Calculated properties

AgNaIn2Te4 in I-4, on the lattice of AgCuIn2Te4; DFT-HSE06; calculated VBM–CBM gap 1.81 eV
C17H13F3O5S in P-1, 2 GPa; DD-r2SCANH; calculated VBM–CBM gap 3.19 eV
TiNiCu2 in P21/m, under biaxial strain of -0.5% in the (001) plane; DFT-r2SCAN; calculated VBM–CBM gap 0.00 eV
ZnSc2GeN4 in I-42m; M11; calculated VBM–CBM gap 8.58 eV
CoSnAl2 in Cmcm; HSE03; calculated VBM–CBM gap 0.00 eV
U2Ta in I4/mmm; DFT-HSE06; calculated VBM–CBM gap 0.00 eV
Te in P3121, -1.2% [0001] uniaxial strain; DFT-PBEsol (remark: doubtful: it relaxed to a cell whose proportions differ from the given one's by over 8%); calculated VBM–CBM gap 0.00 eV; vs expt.: unstrained Te (P3121): band gap = 0.33 eV (0 K)
CuAl2-type Cr2B, under biaxial strain of -1% in the (001) plane; DFT-HSE06; calculated VBM–CBM gap 0.00 eV; vs expt.: unstrained Cr2B (tetragonal, I4/mcm): band gap = 0 eV (metallic, no gap)
HgBr2 in Cmc21; GW (G0W0 from PBE); calculated VBM–CBM gap 3.79 eV; vs expt.: band gap = 3.3 eV
Ag4CuNiSn2 in Pm, +1% [100] uniaxial strain; DFT-r2SCAN; calculated VBM–CBM gap 0.00 eV
NaGaTe2 in Cccm; DFT-HSE06; calculated VBM–CBM gap 1.14 eV
C5H10F6N2O4S2 in P21/c; HSE06+D3(BJ); calculated VBM–CBM gap 7.61 eV